Simulation summary

crystal & space group & system & method & PBE-optimized volume [Å³/atom] & PBE formation energy [eV per atom] & experimental value \\
\hline
orthorhombic AlF$_3$ & Cmmm, #65 & compare: structure & PBE & 12.96 & -3.490 & AlF3 (R-3c): volume = 10.92 Å³/atom (diffraction); AlF3 (hexagonal, R-3c): formation enthalpy = -1510.4 kJ/mol (298 K) \\